{"formula": "trigonal Ti2ReS2Se4", "sg": "P3m1", "xc": "r2SCAN+rVV10", "formation energy [eV per atom]": -0.89}
{"formula": "NiAs-type barium oxide", "sg": "P63/mmc", "case": "-2.4% (11-20) biaxial strain", "xc": "r2SCAN+rVV10", "energy relative to the unstrained cell [meV/atom]": 10.26, "mean in-plane stress, positive in tension [GPa]": -3.170}
{"formula": "orthorhombic ReMo3S6Te2", "sg": "Imm2", "case": "-0.75% (010) biaxial strain", "xc": "rev-vdW-DF2", "density of states within about 0.4 eV of the Fermi level [states/eV per atom]": 0.273, "energy relative to the unstrained cell [meV/atom]": 1.419, "mean in-plane stress, positive in tension [GPa]": -1.503}
{"formula": "trigonal In4NAs3", "sg": "P3m1", "case": "uniaxial strain ε = +1% along [0001]", "xc": "DFT (LDA)", "density of states within about 0.2 eV of the Fermi level [states/eV per atom]": 0.112}
{"formula": "Mg4Pd6SnPb", "sg": "C2/m", "xc": "DFT-HSE06", "formation energy [eV per atom]": -0.79}
{"formula": "cubic CuPt6Cr", "sg": "Fm-3m", "case": "P = 6 GPa", "xc": "DFT-PBEsol", "remark": "doubtful", "net magnetic moment [μB per atom]": 0.25}
{"formula": "monoclinic RuO4 (ruthenium tetroxide)", "sg": "C2/c", "case": "+1% (001) biaxial strain", "xc": "r2SCAN+rVV10", "remark": "doubtful", "hole mass (harmonic mean over directions) [m_e]": 2.420}
{"formula": "orthorhombic NiPtCoFe", "sg": "Pmmm", "xc": "DFT-PBEsol", "longest distance from Fe to its first shell of neighbours [Å]": 2.578}
{"formula": "NaCuC2", "sg": "P4/mmm", "xc": "DFT-r2SCAN", "hole mass (harmonic mean over directions) [m_e]": 1.607, "median energy of the optical transitions [eV]": 4.192}
{"formula": "monoclinic AlCoSc2Ge", "sg": "C2/m", "xc": "PBEsol+DMFT", "largest lasting moment of a d shell in the paramagnet [μB]": 0.098, "largest instantaneous moment of a d shell [μB]": 1.392, "mass enhancement of the quasiparticles": 1.116}
{"formula": "Ba2SrAl2SnO9", "sg": "P-3m1", "case": "+2.25% biaxial strain in the (0001) plane", "xc": "SCAN", "remark": "doubtful: the average over energy may be far from the value at the Fermi level itself, and can even change the other way", "density of states within about 0.4 eV of the Fermi level [states/eV per atom]": 0.680}
{"formula": "Sn2PtS3Se3", "sg": "P3m1", "case": "-0.8% biaxial strain in the (0001) plane", "xc": "HSE06+D3", "lattice constant a [Å]": 3.657, "lattice constant c [Å]": 17.90, "density [g/cm³]": 6.131, "mean distance to the nearest neighbour [Å]": 2.540, "shortest distance from Se to its first shell of neighbours [Å]": 2.475, "longest distance from Se to its first shell of neighbours [Å]": 2.656}
{"formula": "orthorhombic C14H8Se2", "sg": "Pbca", "case": "P = 1 GPa", "xc": "r2SCAN+D3(BJ)", "hole mass (harmonic mean over directions) [m_e]": 1.283}
{"formula": "tetragonal WZr4N4", "sg": "I4/m", "xc": "DFT-r2SCAN", "density [g/cm³]": 8.805, "mean distance to the nearest neighbour [Å]": 2.219, "lattice constant a [Å]": 7.048, "lattice constant c [Å]": 4.592, "mean distance from the W site to its 4 nearest neighbours [Å]": 2.201}
{"formula": "trigonal Ga3Fe2", "sg": "P-3m1", "xc": "DFT (LDA)", "bulk modulus [GPa]": 130}
{"formula": "tetragonal ordered Cd0.25Zn0.75Se", "sg": "P-4m2", "xc": "DFT-HSE06", "formation energy [eV per atom]": -0.83}
{"formula": "monoclinic ordered HfS0.5Te1.5", "sg": "C2/m", "case": "+1% (100) biaxial strain", "xc": "rev-vdW-DF2", "volume [Å³ per atom]": 29.9}
{"formula": "rhombohedral ZnPb4Se3Te2", "sg": "R-3m", "xc": "DFT-r2SCAN", "formation energy [eV per atom]": -0.52}
{"formula": "orthorhombic NpLi3O4", "sg": "Fmmm", "xc": "HISS", "remark": "doubtful", "calculated band gap [eV]": 0.00}
{"formula": "rhombohedral VHf2S6", "sg": "R-3", "case": "P = 1 GPa", "xc": "AM05+SOC", "remark": "doubtful", "density of states within about 0.2 eV of the Fermi level [states/eV per atom]": 0.501}
{"formula": "Ni6RhCo", "sg": "P4/mmm", "xc": "MACE-MPA-0 (machine-learned potential)", "lowest optical phonon at the zone centre (negative if imaginary) [cm⁻¹]": 126.5}
{"formula": "rhombohedral In2YAgI6", "sg": "R3", "xc": "DFT-PBEsol", "volume [Å³ per atom]": 38.4}
{"formula": "Cu2InAlS2Se2", "sg": "P1", "xc": "DFT-HSE06", "calculated smallest direct gap [eV]": 1.797, "hole mass (harmonic mean over directions) [m_e]": 0.490}
{"formula": "rhombohedral AlMnSbS", "sg": "R3m", "xc": "PET-OMat-S (machine-learned potential)", "remark": "not the ground state", "shear modulus (Hill average) [GPa]": 20.75, "Young's modulus (Hill average) [GPa]": 54.40, "elastic constant C11 [GPa]": 86.25, "elastic constant C12 [GPa]": 36.47, "elastic constant C13 [GPa]": 26.27, "elastic constant C33 [GPa]": 81.82}
{"formula": "MnPd5", "sg": "Amm2", "case": "+1.5% uniaxial strain along [100]", "xc": "DFT-r2SCAN", "remark": "doubtful: the result may have an error that comes from the set-up or the analysis", "largest spin moment on one atom [μB]": 4.317}
{"formula": "trigonal VZrHfSe6", "sg": "P3m1", "xc": "DFT (LDA)", "density of states within about 0.2 eV of the Fermi level [states/eV per atom]": 0.607, "spin polarisation near the Fermi level [%]": 49.79, "largest spin moment on one atom [μB]": 1.674}
{"formula": "tetragonal CrRuLaSi2", "sg": "I-4m2", "xc": "DFT (LDA)", "density of states within about 0.2 eV of the Fermi level [states/eV per atom]": 0.516, "spin polarisation near the Fermi level [%]": 32.22, "largest spin moment on one atom [μB]": 1.881, "magnetocrystalline anisotropy (positive for an easy axis) [meV/atom]": 0.014, "magnetocrystalline anisotropy per volume (positive for an easy axis) [MJ/m³]": 0.130, "orbital moment of the most magnetic element [μB]": 0.017}
{"formula": "cubic ZnS (zinc sulfide)", "sg": "Pm-3m", "xc": "DFT-r2SCAN", "volume [Å³ per atom]": 16.0, "measured": "ZnS (8-layer polytype, P63mc): volume = 19.71 Å³/atom (diffraction)"}
{"formula": "tetragonal CdB2O4 (cadmium metaborate)", "sg": "I4/m", "case": "uniaxial strain ε = -1.2% along [001]", "xc": "G0W0+BSE", "binding energy of the lowest direct exciton [eV]": 0.729, "refractive index at 589 nm with excitons": 1.784}
{"formula": "orthorhombic Ni2Ta", "sg": "Cmmm", "xc": "DFT-r2SCAN", "volume [Å³ per atom]": 12.9, "measured": "Ni2Ta (I4/mmm): volume = 13.11 Å³/atom (diffraction)"}
{"formula": "monoclinic Ga3PAs2", "sg": "C2/m", "case": "C2/m chemical order, 50% hetero-pairs", "xc": "DFT-HSE06", "remark": "doubtful: it includes the strain energy of another functional's geometry", "energy relative to the C2/m order with 56% unlike pairs [meV/atom]": -5.367}
{"formula": "trigonal InS2", "sg": "P-3m1", "xc": "DFT-r2SCAN", "volume [Å³ per atom]": 21.1}